Compound & Symmetry & System & expt. & Functional & Remark & Result \\
\hline
Ca$_3$MgSe$_4$ & P4/mmm, no. 123 & - & - & r2SCAN+rVV10 & - & bulk modulus K 56 GPa \\
Nb$_3$Ge$_2$ & P4/mbm, no. 127 & - & - & r2SCAN meta-GGA & - & bulk modulus K 187 GPa \\
CsAu$_4$Bi$_{12}$ & Im-3, no. 204 & - & - & r2SCAN+rVV10 & - & bulk modulus K 60 GPa \\
CuCrAs2S6 & C2 & - & - & HSE06 hybrid DFT & - & calculated energy gap 1.65 eV \\
Y$_7$Pt$_2$Se$_2$ & Imm2, no. 44 & - & - & r2SCAN meta-GGA & - & shear modulus of elasticity 34 GPa; E 88 GPa \\
HfBe2 & P6/mmm & - & - & r2SCAN meta-GGA & - & mean atomic volume 13.1 Å³ per atom \\
HgGeS & Pmmn & - & - & r2SCAN+rVV10 & - & bulk modulus K 25 GPa \\
tetragonal Na3PS4 & P-421c & - & - & r2SCAN meta-GGA & - & ΔH$_f$ -1.06 eV per atom \\
MAX-phase Hf$_2$AlC & - & - & - & DFT (PBEsol) & - & ΔH$_f$ -0.73 eV per atom \\
Hg$_2$CdS$_3$ & Cc, no. 9 & - & - & r2SCAN meta-GGA & - & r2SCAN electronic dielectric constant 8.57 \\
K2FeF5 & C2/m & (201) surface & - & r2SCAN+U & - & E$_{surf}$ 0.31 J/m2 \\
Sr$_3$Ag$_4$Ge$_4$ & Immm, no. 71 & - & - & r2SCAN meta-GGA & - & mean atomic volume 23.9 Å³ per atom \\
Ca$_4$CoO$_6$ & R-3c, no. 167 & - & - & r2SCAN (on a learned potential's structures, which DFT didn't relax again where its forces were small, with any size correction from that potential's own relaxations) & - & O vacancy migration barrier along the lowest-energy path 0.67 eV \\
ZnSb2O6 & P42/mnm & - & band gap = 3.35 eV (powder, UV-vis diffuse reflectance) & HISS & - & calculated E$_g$ (HISS) 3.86 eV; offset of the lowest direct gap above the band gap calculated with HISS 0.11 eV \\
HfAl2Ge & I-4m2 & - & - & r2SCAN meta-GGA & - & shear modulus of elasticity 76 GPa; E 187 GPa \\
α-B$_2$O$_3$ & - & - & volume = 9.05 Å³/atom (diffraction) & r2SCAN meta-GGA & - & mean atomic volume 9.1 Å³ per atom \\
Mg$_2$Mn$_3$O$_8$ & P6$_3$mc, no. 186 & - & - & r2SCAN+U & - & bulk modulus K 158 GPa \\
MgZn$_2$Te$_3$ & Cc, no. 9 & (010) surface plane & - & r2SCAN meta-GGA & on (010), C next to Zn, H to Te & E$_{ads}$(dissociated CH$_4$, adjacent fragments, r2SCAN) 1.70 eV \\
Mg$_3$Hg$_{12}$VSe$_{16}$ & R3m, no. 160 & - & - & r2SCAN+rVV10 & the magnetic order is undecided & net magnetic moment μ 0.00 Bohr magnetons per atom \\
SrCaI$_4$ & Cmmm, no. 65 & non-spin-polarized & - & r2SCAN+rVV10 & - & ΔH$_f$ -1.85 eV per atom \\
Zr$_6$C$_3$O$_2$ & C2/m, no. 12 & - & - & DFT (PBEsol) & - & ΔH$_f$ -1.63 eV per atom \\
YCo$_4$B & P6/mmm, no. 191 & double counting: fixed, kelvin: 600 & - & r2SCAN+DMFT at 600 K with a fixed double counting, paramagnetic & - & band gap of the paramagnetic state from DMFT 0.0 eV \\
MgMn$_9$Co$_8$Al$_{18}$ & C2/m, no. 12 & - & - & r2SCAN meta-GGA & - & density 5.33 g/cc; E$_{compound}$ − E$_{competing}$ phases 57 meV per atom; E$_{coh}$ per atom 4.05 eV per atom; DOS at E$_F$ 0.42 per eV per atom \\
Ba$_3$ZnO$_4$ & Pnma, no. 62 & - & - & r2SCAN+rVV10 & - & mean atomic volume 17.5 Å³ per atom \\